{"compound": "CuCd", "space_group": "Pm-3m", "method": "PET-OMat-S (machine-learned potential)", "cell volume per atom [Å3/atom]": 16}
{"compound": "potassium arsenite", "space_group": "R-3m, no. 166", "method": "MACE-MPA-0 (machine-learned potential)", "formation energy per atom [eV per atom]": -1.2}
{"compound": "InGa5Al2S8", "space_group": "P3m1, no. 156", "system": "on the lattice of InGa5Al2Se8", "method": "PBE0@PBE", "theoretical band gap [eV]": 2.1}
{"compound": "Sr2CaTi2O7", "space_group": "I4mm, no. 107", "system": "+0.75% biaxial strain in the (100) plane", "method": "PBE", "cell volume per atom [Å3/atom]": 13}
{"compound": "In5P3As2", "space_group": "Cm, no. 8", "system": "+2.4% uniaxial strain along [010], other dimensions held", "method": "r2SCAN", "theoretical minimum direct energy gap [eV]": 0.453, "experiment": "In5P3As2 (alloy, F-43m): band gap = 0.93 eV (film, 4 K, photoluminescence)"}
{"compound": "AgLiTa2S6", "space_group": "Cmmm, no. 65", "system": "at 6 GPa", "method": "rev-vdW-DF2", "theoretical band gap [eV]": 0.0}
{"compound": "GaAlPSb", "space_group": "Pmm2, no. 25", "system": "on the lattice of GaAlAsSb", "method": "PET-OMAD-S (machine-learned potential)", "G_H [GPa]": 32.77, "E_VRH [GPa]": 79.69, "Poisson's ratio ν_H in the Hill approximation": 0.216, "v_L (polycrystal) [km s⁻¹]": 4.742, "transverse wave speed c_T in a polycrystalline solid [km s⁻¹]": 2.854, "θ_D^el [K]": 318.3}
{"compound": "ScInAl2N4", "space_group": "P3m1", "system": "-3% biaxial strain in the (10-10) plane, other dimensions held", "method": "GW (G0W0@PBE)", "theoretical band gap [eV]": 2.7}
{"compound": "TiTaNbN3", "space_group": "Imm2, no. 44", "method": "PBE", "remark": "doubtful: it includes the strain energy of another functional's geometry", "formation energy per atom [eV per atom]": -1.2}
{"compound": "KBiSn2O6", "space_group": "Amm2, no. 38", "method": "SevenNet-l3i5 (machine-learned potential)", "formation energy per atom [eV per atom]": -1.5}
{"compound": "HfReS2Te2", "space_group": "Imm2, no. 44", "system": "-1% biaxial strain in the (001) plane", "method": "PBE", "first-shell Hf bond distance (max.) [Å]": 2.468, "ε_⊥ (normal to the (001) plane) [%]": 1.022}
{"compound": "As4S3Se3", "system": "freestanding sheet", "method": "MACE-MPA-0 (machine-learned potential)", "formation energy per atom [eV per atom]": -0.1}
{"compound": "AlIn5N6", "space_group": "P-6m2, no. 187", "method": "PBE+D3(BJ)", "cell volume per atom [Å3/atom]": 15}
{"compound": "antimony(III) oxide", "space_group": "Pccn, no. 56", "system": "-0.5% biaxial strain in the (010) plane", "method": "PBEsol", "lattice parameter a [Å]": 4.905, "b-axis lattice constant [Å]": 12.35, "c-axis length [Å]": 5.381, "volumetric mass density [g cm⁻³]": 5.940, "average nearest-neighbour interatomic distance [Å]": 2.021, "shortest bond length from Sb to its first coordination sphere [Å]": 2.009, "experiment": "Sb2O3 (Pccn): a = 4.911, b = 12.464, c = 5.412 Å (diffraction, on the paper's own axes); unstrained Sb2O3 (orthorhombic (valentinite), Pccn): density = 5.67 g/cm³ (298 K)"}
{"compound": "HgZn4S3Se2", "space_group": "Cm, no. 8", "system": "+2% biaxial strain in the (0001) plane", "method": "WC", "theoretical minimum direct energy gap [eV]": 0.266}
{"compound": "KCo2Zn9", "space_group": "P6/mmm, no. 191", "method": "AM05", "cell volume per atom [Å3/atom]": 16}